Formula & Symmetry & experiment & Method & Volume per atom [A^3/atom] \\
\hline
PbSe & Cm & PbSe (Fm-3m): volume = 28.45 Å³/atom (120 K, diffraction) & r2SCAN+rVV10 & 29.7 \\
Na$_{3}$Cr$_{3}$TiO$_{8}$ & R$\bar{3}$m & - & r2SCAN+U & 10.9 \\
Ba$_{8}$Mn$_{8}$O$_{21}$ & Pm & - & r2SCAN+U & 14.2 \\
SrDy$_{2}$CuO$_{5}$ & Pnma & volume = 13.41 Å³/atom (diffraction) & r2SCAN+U & 13.2 \\
Rb$_{2}$GdTbTe$_{4}$ & P$\bar{3}$m1 & - & r2SCAN+rVV10 & 37.1 \\
Fe8Al2Si & C2/m & - & r²SCAN & 12.0 \\
SrAl$_{4}$Sb$_{2}$O$_{12}$ & I4/m & - & r²SCAN & 11.1 \\
Sc3Au9Zn2 & Immm & - & r²SCAN & 18.3 \\
In$_{2}$Bi & P6$_{3}$/mmc & - & r2SCAN+rVV10 & 28.3 \\
LaAu$_{2}$GaAl & I$\bar{4}$m2 & - & r²SCAN & 21.0 \\
MgHgTe2 & R3m & - & r2SCAN+rVV10 & 34.0 \\
C$_{26}$H$_{18}$N$_{8}$O$_{6}$ & P$\bar{1}$ & - & r2SCAN+rVV10 & 9.5 \\
LaRhGa$_{3}$ & Cmcm & - & r²SCAN & 19.4 \\
EuCu2Ga3 & P6/mmm & - & r²SCAN & 16.9 \\
TlPaWO$_{6}$ & Imma & - & r²SCAN & 17.7 \\
CaB$_{12}$H$_{12}$ & C2/c & volume = 9.31 Å³/atom (293 K, diffraction) & r²SCAN & 9.2 \\
MnSi$_{2}$ & P4/mmm & - & r²SCAN & 12.8 \\
Tl$_{2}$SeI$_{2}$Br$_{4}$ & I4/m & - & r2SCAN+rVV10 & 32.7 \\
Hg$_{2}$P$_{2}$Se$_{6}$ & C2/c & volume = 25.06 Å³/atom (diffraction) & r2SCAN+rVV10 & 25.5 \\
Y$_{7}$FeCl$_{12}$ & R$\bar{3}$ & - & r2SCAN+rVV10 & 26.8 \\
YAgSn3 & Pbcm & - & r²SCAN & 24.5 \\
Fe$_{2}$TiGe & P4/mmm & - & r²SCAN & 13.5 \\
K$_{2}$Zn$_{2}$MnTe$_{4}$ & C2/m & - & r2SCAN+rVV10 & 29.9 \\
TiSnO3 & I4/m & - & r2SCAN+rVV10 & 14.1 \\